Simulation summary

lanthanum scandate (LaScO3) [P-6m2], pressure: 3 GPa by B3LYP → theoretical lowest direct band-gap energy E_dir 3.776 eV; vs measured: LaScO3 (Pnma) at ambient pressure: band gap 6.0 eV (onset of optical conductivity)
wurtzite zinc telluride [P63mc], uniaxial strain ∥ [0001]: +2.4% by PBEsol → E_strain 4.013 meV/atom, σ (uniaxial, tension positive) 2.090 GPa
RuMo [R-3m] by MACE-MPA-0 (machine-learned potential) → average volume per atom 15 Å³ per atom
WSiAs [P4/nmm] by PBEsol → compression modulus 185 GPa